DFT results

compound & space group & measured & method & volume [A^3/atom] \\
\hline
demicheleite-(I) (bismuth sulfoiodide) & Pnma, no. 62 & volume 29.62 Å³/atom (diffraction) & rev-vdW-DF2 & 30.8 \\
PaHfTc$_{2}$ & Fm$\bar{3}$m, no. 225 & - & r2SCAN & 18.7 \\
Ca$_{3}$Au$_{4}$Ga$_{7}$ & Immm, no. 71 & - & r2SCAN & 19.5 \\
Na$_{2}$Sn$_{2}$O$_{5}$ & Cmcm, no. 63 & - & r2SCAN & 12.4 \\
Ho$_{4}$O$_{5}$Br$_{2}$ & P$\bar{4}$m2, no. 115 & - & r²SCAN+D4 & 17.8 \\
K$_{3}$(BH$_{4}$)Cl$_{2}$ & I$\bar{4}$m2, no. 119 & - & r²SCAN+rVV10 & 19.2 \\
LiPt$_{2}$Cu & Pmm2, no. 25 & - & r2SCAN & 13.6 \\
NiIrBeB & P3m1 & - & r2SCAN & 10.0 \\
Cs2TlBeI5 & I4/mcm & - & r²SCAN+rVV10 & 42.1 \\
LiCuThI$_{6}$ & P3, no. 143 & - & vdW-DF-cx & 36.2 \\
Pb$_{2}$(CN$_{2}$)S & P2$_{1}$/m, no. 11 & - & r2SCAN & 20.3 \\
SrAlSi & P-6m2 & - & rev-vdW-DF2 & 24.5 \\